We ran r²SCAN+U+rVV10 on Rb2MnCl4 in I4/mmm and found that its volume is 28.9 Å³/atom. Experimentally, it has a volume of 29.40 Å³/atom (diffraction).
When the strontium palladium silicide SrPd<sub>4</sub>Si<sub>4</sub> in P4<sub>2</sub>/nmc, No. 137 is calculated with r2SCAN, the net moment is 0.00 μB/atom.
When SrCa2UN4 in Fmm2 is calculated with HSE06, the computed band gap is 2.61 eV.
We ran PBEsol on LaHgCd intermetallic in P6<sub>3</sub>/mmc, No. 194 and found that its energy of formation is -0.50 eV/atom.
We ran r2SCAN on Eu<sub>2</sub>BS<sub>3</sub>Br in Ama2, No. 40 and found that its largest atomic moment is 6.85 μB, its magnetisation is 0.83 T and its lead of parallel spins over the best other order is 6 meV per magnetic atom.
When MgSiF<sub>6</sub> in I4/m, No. 87 is calculated with G0W0 from r²SCAN, before the exciton, the computed band gap by G0W0, before the exciton is 13.38 eV.
When the nickel aluminum silicide Ni<sub>2</sub>AlSi in P4/mmm, No. 123 is calculated with r2SCAN, the density is 6.35 g/cm³, the energy above competing phases is 49 meV/atom, the cohesive energy is 4.93 eV/atom and the states at Fermi level is 0.23 per eV per atom.
When LiMn<sub>3</sub>Pt intermetallic in P2<sub>1</sub>2<sub>1</sub>2<sub>1</sub>, No. 19 is calculated with r2SCAN, the net moment is 0.00 μB/atom.
When the thallium manganese rhodium selenide TlMnRhSe<sub>3</sub> in P6<sub>3</sub>mc, No. 186 is calculated with r²SCAN, by a search for non-collinear orders, the net moment with spins free to turn is 0.00 μB per formula unit.
We ran r2SCAN on Cr<sub>4</sub>AlGeC<sub>2</sub> in P-6m2, No. 187 and found that its volume is 11.9 Å³/atom.
When GaTeBr in P21/c is calculated with PBE, the net moment is 0.00 μB/atom.
When ScZrBi intermetallic in Pmmn, No. 59 is calculated with PBE, the shear modulus is 20 GPa and the Young's modulus is 56 GPa.